{"formula": "alpha-AgGaO2", "sg": "R-3m", "case": "+2% uniaxial strain along [11-20]", "xc": "PET-OMAD-S (machine-learned potential)", "mean atomic volume [Å³/atom]": 12, "measured": "unstrained AgGaO2 (Pna21): volume = 13.59 Å³/atom (293 K, diffraction)"}
{"formula": "NbPt₂Rh₂TaZn₂", "sg": "C222", "xc": "r2SCAN", "electronic density of states near the Fermi level (within about 0.2 eV) [states/eV per atom]": 0.319}
{"formula": "ordered In₀.₅Ga₀.₅N", "sg": "R-3m", "case": "ε_biax = +0.8% in the (10-10) plane", "xc": "r²SCANh", "calculated direct band gap [eV]": 1.733, "measured": "In0.5Ga0.5N (alloy, wurtzite, P63mc): band gap = 1.75 eV (film, 295 K, optical absorption)"}
{"formula": "CsInO₈W₂", "sg": "P-3m1", "xc": "PBEsol", "Hill-averaged shear modulus GH [GPa]": 15.71, "aggregate Young's modulus Y (VRH) [GPa]": 39.39, "C11 [GPa]": 76.14, "C12 [GPa]": 34.67, "C13 [GPa]": 12.23}
{"formula": "Mo", "sg": "Fd-3m", "xc": "PBEsol", "mean atomic volume [Å³/atom]": 16, "measured": "Mo (Im-3m): volume = 15.59 Å³/atom (diffraction)"}
{"formula": "PbSe₂", "sg": "I4/mcm", "case": "under 1 GPa", "xc": "GFN1-xTB (tight binding)", "lowest q = 0 optical phonon frequency ν_opt (minus sign if imaginary) [1/cm]": 33.47}
{"formula": "C₂N₂TaZr₃", "sg": "P-6m2", "xc": "PET-OMat-S (machine-learned potential)", "B0 [GPa]": 239}
{"formula": "Cd3Zn2STe4", "sg": "Cm", "xc": "PBEsol", "formation energy [eV per atom]": -0.4}
{"formula": "AlAuHf", "sg": "F-43m", "xc": "evGW0@r²SCAN", "calculated direct band gap [eV]": 1.282}
{"formula": "Nb₅Ta₂", "sg": "R-3m", "xc": "HSE06", "electronic density of states near the Fermi level (within about 0.2 eV) [states/eV per atom]": 1.176}
{"formula": "Pt₂S₃Se₃Zr", "sg": "P3m1", "case": "under 2 GPa", "xc": "optB86b-vdW", "mean atomic volume [Å³/atom]": 20}
{"formula": "Au₂HgS₂Se₂Si", "sg": "C2", "xc": "PBEsol", "calculated direct band gap [eV]": 1.318}
{"formula": "Al6AsN5", "sg": "P31m", "xc": "r2SCAN", "maximum zone-centre phonon frequency ω_max of the modelled cell [1/cm]": 725.3, "formation energy referenced to the P63mc phases of AlN and AlAs [meV/atom]": 178.9}
{"formula": "BiGa₂Sr", "sg": "P4/mmm", "case": "using the SrSn₂Bi cell parameters", "xc": "LAK", "remark": "doubtful", "average vF [10⁵ m/s]": 6.156}
{"formula": "BaSr2In3Sn3H3", "sg": "R3", "xc": "MS0", "remark": "doubtful: it includes the strain energy of another functional's geometry", "formation energy [eV per atom]": -0.5}
{"formula": "VMnF6", "sg": "R-3", "xc": "r2SCAN", "remark": "not the ground state; doubtful: the run may have ended in a false, metastable or unconverged electronic or spin state", "lowest q = 0 optical phonon frequency ν_opt (minus sign if imaginary) [1/cm]": -876.5}
{"formula": "TiPt2Ga", "sg": "P63/mmc", "xc": "PBEsol", "lowest q = 0 optical phonon frequency ν_opt (minus sign if imaginary) [1/cm]": 47.11, "basal-plane resistivity due to electron-phonon scattering at room temperature [uOhm cm]": 24.44, "phonon-limited electrical resistivity ρc at room temperature [uOhm cm]": 87.34, "λe-ph": 0.435, "electron MFP at room temperature [nm]": 5.673}
{"formula": "CCo₂", "sg": "Pnnm", "xc": "r2SCAN", "mean atomic volume [Å³/atom]": 9, "measured": "volume = 9.38 Å³/atom (diffraction)"}
{"formula": "As₂CdK₂Mg", "sg": "P-4m2", "xc": "QSGW", "calculated direct band gap [eV]": 1.506}
{"formula": "Ag2GeSTe2", "sg": "Cmc21", "xc": "r2SCAN", "remark": "without LO-TO splitting", "highest Γ-point phonon frequency [1/cm]": 314}
{"formula": "RuPtAl2", "sg": "P4/mmm", "xc": "PBEsol", "remark": "doubtful: it relaxed to a cell whose proportions differ from the given one's by over 8%", "mean atomic volume [Å³/atom]": 14}
{"formula": "AuGeY₂", "sg": "Amm2", "xc": "r2SCAN", "mean atomic volume [Å³/atom]": 24}
{"formula": "Cd2Sn2As3Sb", "sg": "C2", "xc": "PBEsol", "formation energy [eV per atom]": -0.1}
{"formula": "Ag₂O₂Zn", "sg": "Ibam", "xc": "PBEsol", "elastic-constant Debye temperature TD [K]": 188.7}
{"formula": "AuC₂Cs", "sg": "P4₂/mmc", "xc": "PBEsol", "formation energy [eV per atom]": 0.2}
{"formula": "Rh₃W₂Zn", "sg": "P4/mmm", "xc": "PBEsol", "B0 [GPa]": 266}
{"formula": "Al₃Ga₃S₃Se₂Te", "sg": "P31m", "case": "ε_biax = +1% in the (0001) plane", "xc": "PET-OMat-S+D3(BJ) (machine-learned potential)", "remark": "without LO-TO splitting", "highest Γ-point phonon frequency [1/cm]": 410}
{"formula": "Al₃As₄Ga₂P", "sg": "Imm2", "xc": "HSE06", "calculated electronic band gap [eV]": 2.1}
{"formula": "LuAsO4", "sg": "P4/nbm", "xc": "HSE06", "calculated electronic band gap [eV]": 5.2}
{"formula": "Au₂CNV₄", "sg": "P-3m1", "xc": "PET-OMAD-S (machine-learned potential)", "B0 [GPa]": 199}
{"formula": "ordered AgCl₀.₇₅Br₀.₂₅", "sg": "I-42m", "case": "[001] axis strained uniaxially by +1.5%", "xc": "GFN1-xTB (tight binding)", "mean atomic volume [Å³/atom]": 29}
{"formula": "Cu₂F₆Te", "sg": "P-31m", "xc": "SevenNet-l3i5+D3(BJ) (machine-learned potential)", "remark": "without LO-TO splitting", "highest Γ-point phonon frequency [1/cm]": 336}